DFT results

Ta3Fe [Pm-3n] / r2SCAN / density of states within about 0.2 eV of the Fermi level: 0.696 states/eV per atom / shear modulus (Hill average): 95.58 GPa / Young's modulus (Hill average): 251.6 GPa / elastic constant C11: 445.8 GPa / elastic constant C12: 119.5 GPa / elastic constant C44: 65.80 GPa
C7H6N4S [P-1, no. 2] / rVV10 / volume: 10.6 Å³ per atom [experimental value: volume 11.13 Å³/atom (100 K, diffraction)]
CSe2 [Pnma, no. 62] / HSE06+D3(BJ) / computed band gap: 2.77 eV
Al3BP4 [Amm2, no. 38] / PBEsol / volume: 18.1 Å³ per atom
VS2 [P-3m1, no. 164] / rev-vdW-DF2 / density of states within about 0.2 eV of the Fermi level: 0.726 states/eV per atom / mean Fermi velocity: 3.160 10⁵ m/s
GaSr2O3Br [P4/nmm, no. 129], at 9 GPa / HSE06 / computed band gap: 4.54 eV
Pd3PtNb2 [Pmm2, no. 25] / vdW-DF-cx (remark: doubtful: it includes the strain energy of another functional's geometry) / energy of formation: -0.53 eV per atom
body-centered tetragonal NbO2 [I41/a, no. 88], at 6 GPa / PBEsol / lowest optical phonon at the zone centre (negative if imaginary): 64.02 cm⁻¹
α-As2Te3 [C2/m], -2.4% biaxial strain in the (100) plane, other dimensions held / HSE06+D3 / computed smallest direct gap: 0.774 eV / energy relative to the unstrained cell: 9.920 meV/atom / mean in-plane stress, positive in tension: -2.464 GPa [experimental value: unstrained As2Te3 (monoclinic, C2/m): band gap 1.0 eV (0 K)]
PbSn3Lu4O14 [R-3m, no. 166] / HSE06 / computed band gap: 3.59 eV
Mg2CdZn2Se5 [I-4m2] / SevenNet-0 (machine-learned potential) / lowest optical phonon at the zone centre (negative if imaginary): 34.38 cm⁻¹
AlSb2Se [P-1, no. 2], on the lattice of InSb2Se / PBEsol / mean distance to the nearest neighbour: 2.614 Å / mean distance from the Al site to its 4 nearest neighbours: 2.560 Å
Al2LuLaO6 [P4/mmm, no. 123] / r2SCAN (remark: doubtful) / hole mass (harmonic mean over directions): 0.871 m_e
AlTi4SiC2 [P-6m2, no. 187] / PET-OMat-S (machine-learned potential) (remark: without LO-TO splitting) / top optical phonon: 636 cm⁻¹
Mn2GeBr6 [P-31c, no. 163] / PBEsol+SOC / largest spin moment on one atom: 4.398 μB / largest orbital moment on one atom, in size: 0.012 μB
CuPN2 [I-42d], -0.8% uniaxial strain along [001] / PBEsol / onset of strong absorption (10 per μm): 3.079 eV / reflectance at 589 nm: 23.14 % / refractive index at 589 nm: 2.853 / extinction coefficient at 589 nm: 0.015 / refractive index at 193 nm: 2.255 / extinction coefficient at 193 nm: 0.874